Computed values

tetragonal Co₂Pt₃Ni₂ (#107), +1.2% uniaxial strain along [110] / EAM (force field) / volume per atom 13 Å3/atom
monoclinic Cu₄Al₂InBS₈ (#5) / r2SCAN / volume per atom 18 Å3/atom
hexagonal RhCo₇ (#187), +2.4% biaxial strain in the (11-20) plane / PBEsol / volume per atom 11 Å3/atom
monoclinic LiBi₄Ta₃O₁₄ (#15) / r²SCAN+D3(BJ) / volume per atom 13 Å3/atom
rhombohedral NaHoO₂ (#166) / r2SCAN / volume per atom 14 Å3/atom
triclinic C₂H₆N₁₀S₂ (#2), +0.5% biaxial strain in the (001) plane / r²SCAN+D3(BJ) / volume per atom 11 Å3/atom
Ni3Si (Pm-3m), -1% biaxial strain in the (110) plane / HSE06 / volume per atom 10 Å3/atom
tetragonal V₅Al₄ (#139) / PBEsol / volume per atom 14 Å3/atom
monoclinic C₈H₂Cl₄O₄ (#12), at 4.5 GPa / rVV10 / volume per atom 12 Å3/atom
RuIn3 (P42/mnm), +1.5% biaxial strain in the (110) plane / BLYP / volume per atom 26 Å3/atom
Sr2Sc2O5 (P4/mmm), -1.5% biaxial strain in the (100) plane / r2SCAN / volume per atom 14 Å3/atom
tetragonal Ba₅Bi₂OSe (#123) / PBEsol / volume per atom 37 Å3/atom
Pd5Ag (P4/mmm) / PBEsol / volume per atom 15 Å3/atom
tetragonal Pd₄Cd₃Al (#139) / r2SCAN / volume per atom 16 Å3/atom
monoclinic Mg₂HgSe₂Te (#8) / r2SCAN / volume per atom 30 Å3/atom
tetragonal Ir₅Ni₃ (#119) / PBEsol / volume per atom 13 Å3/atom
orthorhombic Zr₂PtNiSi₄ (#36), +0.75% biaxial strain in the (001) plane / r2SCAN / volume per atom 16 Å3/atom
monoclinic NaSnH (#11) / PET-OMat-S (machine-learned potential) / volume per atom 22 Å3/atom
D022 VPt₃ (#139) / SevenNet-0 (machine-learned potential) / volume per atom 15 Å3/atom; vs experimental value: volume = 14.36 Å³/atom (diffraction)
orthorhombic MnFe₂SiGe (#25) / r2SCAN / volume per atom 13 Å3/atom
La2W (I4/mmm) / HSE06 / volume per atom 30 Å3/atom
tetragonal Ta₂Mo₃ (#139) / HSE06 / volume per atom 16 Å3/atom
cubic La₃Cu₃Sb₄ (#220) / MS-PBEl / volume per atom 24 Å3/atom
monoclinic WTiSn₂S₈ (#12) / PBEsol / volume per atom 22 Å3/atom
triclinic C₄H₄GaI₃N₂ (#2), at 2 GPa / rVV10 / volume per atom 17 Å3/atom; vs experimental value: C4H4GaI3N2 (P-1) at ambient pressure: volume = 19.56 Å³/atom (123 K, diffraction)
trigonal vanadium diselenide (#164), no spin / LDA / volume per atom 18 Å3/atom
BaAu4Se3 (Cmcm) / MACE-MPA-0 (machine-learned potential) / volume per atom 25 Å3/atom
MgLa2 (I4/mmm), at 1.5 GPa / PET-MAD-S 1.6 (machine-learned potential) / volume per atom 31 Å3/atom
trigonal Cd₂HgSSe₂ (#164) / LDA / volume per atom 21 Å3/atom
triclinic Be₂Ge₂PSbAs₂ (#1), P1 order with 67% unlike pairs / r2SCAN / volume per atom 20 Å3/atom
cubic MnRh₂Ga (#225) / MACE-MPA-0 (machine-learned potential) / volume per atom 14 Å3/atom
AgCu2PSe4 (P-42m) / optB88-vdW / volume per atom 30 Å3/atom